Task: estimate the r2SCAN result for NbSi5C6 (P-4m2).
Answer: formation enthalpy -0.17 eV per atom

Q: What does HISS give for cubic rubidium lead trichloride (remark: doubtful: it includes the strain energy of another functional's geometry)?
A: The relative energy E_rel (reference: R-3c structure) is 35.66 meV per atom.

Q: What does r2SCAN give for CdSnTeSe (P4/mmm) (at 1 GPa)?
A: The DOS within ~0.2 eV of E_F is 0.156 states/eV per atom and the average v_F is 7.898 10⁵ m/s.

Q: What does HSE06+D3 give for C14H14Cl2HgN2O (P-1)?
A: The a is 7.994 Å, the cell parameter along the b axis is 9.243 Å, the cell length c is 10.43 Å, the ρ is 2.170 g cm⁻³ and the average nearest-neighbor distance ⟨d_NN⟩ is 1.253 Å.
Measurements on it find a = 7.972, b = 9.355, c = 10.602 Å (single crystal, 293 K, single-crystal X-ray diffraction, on the paper's own axes).

Q: What does r2SCAN give for wolframite-type nickel(II) molybdate?
A: The mean distance between the nickel site and the 6 closest atoms is 2.038 Å.

Q: What does CHGNet 0.3.0 (machine-learned potential) give for vacancy-ordered double perovskite cesium hexabromotellurate (Fm-3m)?
A: The K_0 is 7 GPa.
Experiment gives it a bulk modulus of 14 GPa (powder, synchrotron X-ray diffraction to 10.3 GPa in neon).

Q: What does HSEsol give for Al2In3P2N2As (Pm) (+3% uniaxial strain along [001])?
A: The calculated energy gap is 0.00 eV.

Task: estimate the PBEsol result for PtCoMnMg (P-42m) (-1% biaxial strain in the (100) plane).
Answer: calculated energy gap 0.00 eV

Q: What does HSEsol give for sodium zinc arsenate (I-4)?
A: The m_e* is 0.43 m₀.

Q: What does OFR2 give for Pb2Ta (Fddd)?
A: The DOS within ~0.4 eV of E_F is 0.543 states/eV per atom.

Task: estimate the HSE06 result for dinickel trisulfide (R-3) (on the lattice of Ni2Se3).
Answer: calculated energy gap 0.00 eV

Task: estimate the SCAN result for Ni3PdTi2HfP4 (Pm) (-2% biaxial strain in the (001) plane).
Answer: calculated energy gap 0.00 eV

Task: estimate the WC result for Ga4NP2As (P3m1).
Answer: cell volume per atom 18.8 Å³ per atom

Task: estimate the SevenNet-0 (machine-learned potential) result for Ni2PtRu3 (Cmmm) (remark: without LO-TO splitting).
Answer: highest-frequency Γ mode without LO–TO splitting 225 cm⁻¹

Q: What does r2SCAN give for Ag6O2ClBr (Cmmm) (remark: doubtful)?
A: The cell volume per atom is 18.2 Å³ per atom.

Task: estimate the optPBE-vdW result for C15 Co2Y (remark: doubtful: the cell isn't fully relaxed).
Answer: frequency of the lowest Γ-point optical mode (negative values denote imaginary frequencies) 113.8 cm⁻¹